Compound	Symmetry	System	experiment	Theory	Calculated band gap [eV]
VBeSi	P63/mmc	-	-	r²SCAN	0.00
trigonal PbS2	P-3m1	-	-	HSE06	0.00
orthorhombic La2BiTh2SbO2NH	Pmm2	-	-	HSE06	0.15
perovskite SrGeO3	-	start: r²SCAN	band gap = 2.7 eV (cubic perovskite)	GW (G0W0 from r²SCAN)	2.57
orthorhombic Na2SeO4	Cmcm	-	-	HSE06	5.62